DFT results

CaNaP [Pnma, orthorhombic]; r²SCAN; heat of formation: -0.98 eV/atom
AlIrMn [P6_3/mmc, hexagonal]; r²SCAN; heat of formation: -0.63 eV/atom
WC-type osmium monoboride; r²SCAN; heat of formation: -0.26 eV/atom
MoCrF6 [Fm-3m, cubic]; r²SCAN; heat of formation: -2.83 eV/atom
CrMnNaO4 [Pnma, orthorhombic]; r2SCAN+U; heat of formation: -2.13 eV/atom
Mg3BePo4 [P-43m]; HSEsol; heat of formation: -0.57 eV/atom
chromium selenide bromide [I4_1md, tetragonal]; r²SCAN; heat of formation: -0.95 eV/atom
RbNaHfF6 [F-43m]; r²SCAN; heat of formation: -3.66 eV/atom
C2H4O2Se2 [P2_1, monoclinic]; r2SCAN+D3; heat of formation: -0.35 eV/atom
zircon-type lutetium phosphate; r²SCAN; heat of formation: -3.26 eV/atom; vs experimental value: formation enthalpy = -1956 kJ/mol, or -3.378 eV/atom (powder, 298.15 K, oxide-melt solution calorimetry)
WCrSr2O6 [Fm-3m, cubic]; r²SCAN; heat of formation: -2.82 eV/atom
InPtGd [P-62m, hexagonal]; r²SCAN; heat of formation: -1.08 eV/atom